DFT results

formula & symmetry & system & measured & method & remark & static permittivity \\
\hline
HfSiO4 & Cmmm & - & HfSiO4 (I41/amd): static permittivity 9.71 (powder, LCR meter at 1 MHz) & PBE & - & 24.9 \\
rutile SnO2 & P42/mnm & - & static permittivity 14 (cassiterite, natural mineral grains) & r2SCAN & - & 11.2 \\
wurtzite ZnTe & P63mc & (0001) plane strained biaxially by +1% & unstrained ZnTe (phase not stated): static permittivity 10.1 (low frequency) & PBE & doubtful & 11.8 \\
B2 CsBr & - & (110) plane strained biaxially by -1.2% & unstrained CsBr (Pm-3m): static permittivity 6.67 & PBEsol & - & 7.6 \\
cubic AlN & F-43m & [111] axis strained uniaxially by +0.75% & AlN (F-43m): static permittivity 8.07 (film, from the ellipsometric dielectric function) & PBE & - & 8.5 \\
ordered Mg0.75Zn0.25O & P4/mmm & [001] axis strained uniaxially by -4.5% & - & LDA & - & 13.0 \\
K2NaAlF6 & Fm-3m & +3% biaxial strain in the (110) plane, other dimensions held & - & PBEsol & - & 9.3 \\
MgO (magnesium oxide) & - & under 5 GPa & MgO (periclase, Fm-3m) at ambient pressure: static permittivity 9.65 (at 1 MHz) & r2SCAN & - & 9.0 \\
InGaAlN3 (indium gallium aluminum nitride) & Imm2 & - & - & PBEsol & doubtful & 11.0 \\
cubic double perovskite Ba2ZnWO6 & - & - & static permittivity 29.1 (ceramic, at 6.8 GHz, sintered at 1330 C) & PBEsol & - & 29.8 \\
B1 SrO & - & - & static permittivity 13 & PBEsol & - & 19.2 \\
ordered Mg0.5Zn0.5O & P3m1 & - & - & PBEsol & - & 7.6 \\
1T-HfS2 & - & (0001) plane strained biaxially by -1.5% & unstrained HfS2 (CdI2 type, P-3m1): static permittivity 20.5 (in the basal plane, 298 K, infrared reflectance) & PBE+D3(BJ) & - & 31.2 \\
BiOBr & Pnma & +2.25% (001) biaxial strain, out-of-plane dimension fixed & - & r2SCAN & - & 29.7 \\
ordered Hf0.75Ti0.25O2 & P-43m & - & - & PBEsol & - & 31.1 \\
GaAl5N6 & R3 & - & - & PBEsol & - & 8.9 \\
KSrCO3F & P-6m2 & (11-20) plane strained biaxially by +1% & - & PBE & - & 11.9 \\
YSc2InN4 (yttrium scandium indium nitride) & P2/m & uniaxial ε_[001] = +1%, ε⊥ = 0 & - & PBE & doubtful & 61.7 \\
Rb2PtF6 (rubidium platinum fluoride) & P-3m1 & lattice parameters set to K2PtF6 values & - & PBE & - & 5.4 \\
HfZrS4 & I-4m2 & - & - & PBE & doubtful & 64.4 \\
SrHfO3 & Imma & -1% uniaxial strain along [100] & unstrained SrHfO3 (orthorhombic perovskite, Pnma): static permittivity 26.2 (300 K, parallel-plate capacitance) & PBEsol & - & 30.3 \\
4H-SnS2 & P63mc & +1.6% (0001) biaxial strain, out-of-plane dimension fixed & unstrained SnS2 (P-3m1): static permittivity 17.8 (in the basal plane) & PBE+D3(BJ) & - & 15.5 \\
CsI (cesium iodide) & Fm-3m & - & CsI (Pm-3m): static permittivity 6.59 & LDA & - & 5.1 \\
ordered Cs0.5Rb0.5I & P-3m1 & - & - & PBE & - & 6.0 \\
Al2O3 & R-3 & +1% uniaxial strain along [0001] & unstrained Al2O3 (phase not stated): static permittivity 9.7 (ceramic) & PBEsol & - & 9.3 \\
ScCuS2 (scandium copper sulfide) & P3m1 & - & - & PBE & - & 20.8 \\
perovskite-type RbNbO3 & Amm2 & +2.4% uniaxial strain along [001], other dimensions held & unstrained RbNbO3 (Amm2): static permittivity 76 (powder, 200 K, dielectric measurement) & PBEsol & - & 96.2 \\
ScSi2NbO8 & I-4m2 & - & - & PBE & - & 16.0 \\
rhombohedral MoS2 & - & (0001) plane strained biaxially by +0.5% & unstrained MoS2 (2H, P63/mmc): static permittivity 15.4 (in the basal plane, infrared reflectivity) & PBE+D3(BJ) & - & 13.3 \\
Mg2ZnCl6 & C2/m & +2% biaxial strain in the (001) plane & - & PBE+D3(BJ) & - & 6.8 \\
Cs2O (cesium oxide) & R-3m & [1-100] axis strained uniaxially by +1.5% & - & PBE & doubtful & 12.2 \\
GeHfO4 & F-43m & - & - & PBEsol & - & 4.0 \\